HSE06 run on GaAl₂PAs₂ (P3m1) finished: computed widest DOS gap near the Fermi level EF = 1.954 eV, computed E_LUMO − E_HOMO = 1.954 eV
PBEsol run on K₂FeC₄O₄ (Fddd), ruthenium-on-iron substitution (Ru_{Fe}), on 1 of 4 sublattice sites finished: computed widest DOS gap near the Fermi level EF = 3.024 eV, computed E_LUMO − E_HOMO = 3.024 eV
AM05 run on RbCdInCl₆ (P312), neutral chlorine vacancy defect (Vac_{Cl}), 27 atoms per supercell finished: computed widest DOS gap near the Fermi level EF = 2.299 eV, computed E_LUMO − E_HOMO = 0.347 eV
HSE06 run on NaCa₃RuO₆ (R-3c), manganese-on-ruthenium substitution (Mn_{Ru}), on 1 of 4 sublattice sites (remark: not the ground state) finished: computed widest DOS gap near the Fermi level EF = 1.225 eV, computed E_LUMO − E_HOMO = 0.247 eV, net spin magnetisation per cell = 11 Bohr magnetons, maximum atom-resolved spin moment = 2.960 Bohr magnetons
OFR2 run on BaTiAs₂O₈ (P-3), neutral titanium self-interstitial (Tiᵢ), 36 atoms per supercell finished: computed widest DOS gap near the Fermi level EF = 1.972 eV, computed E_LUMO − E_HOMO = 1.972 eV
HSE06 run on trirutile Ta₂VO₆, antimony-on-tantalum substitution (Sb_{Ta}), on 1 of 8 sublattice sites (remark: not the ground state; doubtful: the cell isn't fully relaxed) finished: computed widest DOS gap near the Fermi level EF = 1.181 eV, computed E_LUMO − E_HOMO = 1.181 eV, net spin magnetisation per cell = 10 Bohr magnetons, maximum atom-resolved spin moment = 2.344 Bohr magnetons
DD-r2SCANH+SOC run on wurtzite-derived Zn₂PN₃, lead-on-zinc substitution (Pb_{Zn}), on 1 of 12 sublattice sites finished: computed widest DOS gap near the Fermi level EF = 3.462 eV, computed E_LUMO − E_HOMO = 3.462 eV; vs lab value: undoped Zn2PN3 (Cmc21): band gap 3.7 eV (powder, diffuse reflectance)
PBEsol run on Y₄HfZrO₁₀ (P-1) finished: computed widest DOS gap near the Fermi level EF = 4.350 eV, computed E_LUMO − E_HOMO = 4.350 eV
PBEsol run on cubic ZnO₂, lithium-on-zinc substitution (Li_{Zn}), on 1 of 16 sublattice sites finished: computed widest DOS gap near the Fermi level EF = 2.331 eV, computed E_LUMO − E_HOMO = 0.000 eV; vs lab value: ZnO2 (Pa-3): band gap 4.6 eV (nanostructure, optical absorption)
N12-SX run on zinc-blende LiCl, cadmium-on-lithium substitution (Cd_{Li}), on 1 of 27 sublattice sites finished: computed widest DOS gap near the Fermi level EF = 4.231 eV, computed E_LUMO − E_HOMO = 0.954 eV, net spin magnetisation per cell = 1 Bohr magnetons, maximum atom-resolved spin moment = 0.352 Bohr magnetons; vs lab value: undoped LiCl (Fm-3m): optical gap 8.6 eV (lowest absorption peak)
DD-r2SCANH run on ScGe₂TaO₈ (I-4) finished: computed widest DOS gap near the Fermi level EF = 6.041 eV, computed E_LUMO − E_HOMO = 6.041 eV
HSE06 run on antiperovskite Ca₃SnO (Pm-3m), bromine-on-oxygen substitution (Br_{O}), on 1 of 8 sublattice sites finished: computed widest DOS gap near the Fermi level EF = 0.390 eV, computed E_LUMO − E_HOMO = 0.000 eV
r2SCAN+rVV10 run on GeBi₄Te₇ (P-3m1), platinum-on-bismuth substitution (Pt_{Bi}) (site 2 of 2), on 1 of 12 sublattice sites finished: computed widest DOS gap near the Fermi level EF = 0.322 eV, computed E_LUMO − E_HOMO = 0.000 eV; vs lab value: undoped GeBi4Te7 (P-3m1): band gap 0.21 eV (electrical resistivity)
HSE06 run on Ga5AlAs5Sb (Pm), neutral Ga interstitial, 24-atom cell finished: computed widest DOS gap near the Fermi level EF = 0.568 eV, computed E_LUMO − E_HOMO = 0.000 eV
HSE06 run on Zn2Sn2NAs3 (C2), Hg substituting for Zn, 1 in 8 finished: computed widest DOS gap near the Fermi level EF = 0.266 eV, computed E_LUMO − E_HOMO = 0.266 eV
LDA run on MgCd₂Zn₃Te₆ (Pmm2) finished: computed widest DOS gap near the Fermi level EF = 0.947 eV, computed E_LUMO − E_HOMO = 0.947 eV
HSE06 run on Ga₈N₇P (Cm), neutral nitrogen vacancy defect (Vac_{N}) (site 1 of 5), 32 atoms per supercell finished: computed widest DOS gap near the Fermi level EF = 0.839 eV, computed E_LUMO − E_HOMO = 0.000 eV
DD-r2SCANH run on BaAu2SnS4 (I222), O substituting for S, 1 in 16 finished: computed widest DOS gap near the Fermi level EF = 2.214 eV, computed E_LUMO − E_HOMO = 2.214 eV
HSE06 run on K2HfH6 (P-62m), Na substituting for K, 1 in 12 finished: computed widest DOS gap near the Fermi level EF = 4.828 eV, computed E_LUMO − E_HOMO = 4.828 eV
HSE06 run on Rb₂TeO₄ (I4/mmm) finished: computed widest DOS gap near the Fermi level EF = 2.850 eV, computed E_LUMO − E_HOMO = 2.850 eV
PBEsol run on Ca2H3Br (P-3m1) finished: computed widest DOS gap near the Fermi level EF = 1.383 eV, computed E_LUMO − E_HOMO = 1.383 eV
r2SCAN+rVV10 run on Ba₃AlN₃ (P6₃/m), tin-on-aluminum substitution (Sn_{Al}), on 1 of 6 sublattice sites finished: computed widest DOS gap near the Fermi level EF = 0.402 eV, computed E_LUMO − E_HOMO = 0.000 eV
PBEsol run on PbHfO₃ (R3c), aluminum-on-lead substitution (Al_{Pb}), on 1 of 6 sublattice sites finished: computed widest DOS gap near the Fermi level EF = 2.062 eV, computed E_LUMO − E_HOMO = 0.114 eV; vs lab value: undoped PbHfO3 (perovskite, Pbam): band gap 3.4 eV (optical measurement)
HISS run on Sc2MnS4 (Fd-3m), neutral Mn-on-Sc antisite, 28-atom cell (remark: not the ground state) finished: computed widest DOS gap near the Fermi level EF = 1.620 eV, computed E_LUMO − E_HOMO = 0.149 eV, net spin magnetisation per cell = 24 Bohr magnetons, maximum atom-resolved spin moment = 4.541 Bohr magnetons
HSE06 run on InCrBF₆ (P1) finished: computed widest DOS gap near the Fermi level EF = 3.738 eV, computed E_LUMO − E_HOMO = 3.738 eV, maximum atom-resolved spin moment = 3.690 Bohr magnetons
r²SCAN run on orthorhombic LaYO3 (Pnma), Lu substituting for La, 1 in 8 finished: computed widest DOS gap near the Fermi level EF = 5.094 eV, computed E_LUMO − E_HOMO = 5.094 eV
r²SCAN run on CdHg₃ZnS₅ (Cm), neutral sulfur vacancy defect (Vac_{S}) (site 3 of 5), 30 atoms per supercell finished: computed widest DOS gap near the Fermi level EF = 0.894 eV, computed E_LUMO − E_HOMO = 0.894 eV
PBEsol run on La4N2Se3 (C2/c), Sb substituting for Se (14-fold site), 1 in 12 finished: computed widest DOS gap near the Fermi level EF = 0.802 eV, computed E_LUMO − E_HOMO = 0.080 eV
PBE0-1/3 run on In₂B₅N₇ (Cm) finished: computed widest DOS gap near the Fermi level EF = 3.087 eV, computed E_LUMO − E_HOMO = 3.087 eV
AK13 run on Sr₂GeS₄ (P2₁/m), calcium-on-strontium substitution (Ca_{Sr}) (site 2 of 2), on 1 of 8 sublattice sites finished: computed widest DOS gap near the Fermi level EF = 3.281 eV, computed E_LUMO − E_HOMO = 3.281 eV
evGW0@r2SCAN run on SnGe₂Si₃N₈ (R-3m), phosphorus-on-nitrogen substitution (P_{N}) (next to 1 Ge and 3 Si), on 1 of 16 sublattice sites finished: computed widest DOS gap near the Fermi level EF = 2.157 eV, computed E_LUMO − E_HOMO = 2.157 eV
r²SCAN run on Zn₂InAl₃O₈ (R-3m), neutral antisite aluminum on the zinc sublattice (Al_{Zn}), 28 atoms per supercell finished: computed widest DOS gap near the Fermi level EF = 3.366 eV, computed E_LUMO − E_HOMO = 0.000 eV